Simulation summary

Compound	Symmetry	Case	Method	Remark	Result	observed
chromium sulfide bromide	Pmmn	-	LDA (VWN)	-	largest spin moment on one atom 2.777 μB	ordered moment = 3.09 μB (for Cr, at 1.8 K, by neutron diffraction, on a powder)
KLaRuO4	I4mm	-	PBEsol	-	volume 13 Å³ per atom	-
WMoS2Se2	P-6m2	-	GFN1-xTB (tight binding)	doubtful: it relaxed to a cell whose proportions differ from the given one's by over 8%	hole mass (harmonic mean over directions) 1.087 m_e; shear modulus (Hill average) 33.15 GPa; Young's modulus (Hill average) 82.93 GPa; elastic constant C11 166.2 GPa; elastic constant C12 30.85 GPa	-
SrZn2	P6/mmm	P = 3 GPa	PBEsol	-	mean Fermi velocity 5.514 10⁵ m/s	-
Ag2CoNiF7	C2/m	-	PBE+U	-	formation energy -1.9 eV per atom	-
TaNb2C3	P-3m1	uniaxial strain ε = +2.4% along [0001]	PET-MAD-S 1.6 (machine-learned potential)	-	volume 11 Å³ per atom	-
eta2-AlCu	-	under biaxial strain of +2.4% in the (100) plane	r2SCAN	-	density of states within about 0.2 eV of the Fermi level 0.207 states/eV per atom	-
B6PSb5	P3m1	-	PET-OMat-S (machine-learned potential)	-	bulk modulus 105 GPa	-
Na3CoP2O8	C2/c	-	r2SCAN	-	largest spin moment on one atom 3.100 μB	-
YLuAl2O6	I-42m	-	SevenNet-l3i5 (machine-learned potential)	-	volume 10 Å³ per atom	-
Ge4SSeTe2	-	sheet, +1.6% biaxial strain in its plane	rev-vdW-DF2	-	energy relative to the unstrained cell 3.566 meV/atom; mean in-plane stress, positive in tension 1.584 N/m	-
Cd2AsI	P3m1	using the Hg2AsI cell parameters	PBEsol	-	mean distance to the nearest neighbour 2.792 Å; mean distance from the Cd site to its first shell of neighbours 2.904 Å	-
Ta6AlSi	Pm-3	-	PBE	-	formation energy -0.2 eV per atom	-
cubic Laves phase Au2Pb	-	under biaxial strain of -2% in the (001) plane	EAM (force field)	-	energy relative to the unstrained cell 5.120 meV/atom; mean in-plane stress, positive in tension -1.988 GPa	-
K2HgSnCl6	P4/mmm	-	PBE	-	lattice constant a 5.452 Å; lattice constant c 10.89 Å; density 3.130 g/cm³; mean distance to the nearest neighbour 2.891 Å	-
VWSi2	Pmmm	-	AM05	-	density of states within about 0.2 eV of the Fermi level 0.653 states/eV per atom; mean Fermi velocity 5.203 10⁵ m/s	-
WVS4	P-6m2	-3% (0001) biaxial strain, out-of-plane dimension fixed	PBE+D3(BJ)	-	mean distance to the nearest neighbour 2.351 Å; shortest distance from V to its first shell of neighbours 2.316 Å; longest distance from V to its first shell of neighbours 2.316 Å	-
MnCo3PbGa3	R3	-2% biaxial strain in the (0001) plane	PET-OMat-S (machine-learned potential)	doubtful: it relaxed to a cell whose proportions differ from the given one's by over 8%	energy relative to the unstrained cell 3.231 meV/atom; mean in-plane stress, positive in tension -1.168 GPa	-
Hf2V2Si3Ge	Pm	-	SevenNet-0 (machine-learned potential)	-	volume 16 Å³ per atom	-
Rb2AuMnCl6	P-3m1	-	MACE-MPA-0 (machine-learned potential)	-	lowest optical phonon at the zone centre (negative if imaginary) -79.03 cm⁻¹	-
TiNbO4	Cmmm	-2.25% strain along the [100] axis, no transverse cell relaxation	PBEsol	-	mean distance to the nearest neighbour 1.961 Å; shortest distance from Nb to its first shell of neighbours 1.972 Å; longest distance from Nb to its first shell of neighbours 2.034 Å	-
PdNiSi2	Pmn2_1	-	r²SCAN+rVV10	-	density of states within about 0.2 eV of the Fermi level 0.241 states/eV per atom	-
AuGaAl2Sb4	Cm	-	PBEsol	-	density of states within about 0.2 eV of the Fermi level 0.392 states/eV per atom	-
GeBi2Te4	-	sheet	PET-OMat-S (machine-learned potential)	without LO-TO splitting	highest zone-center phonon frequency 148 cm⁻¹	-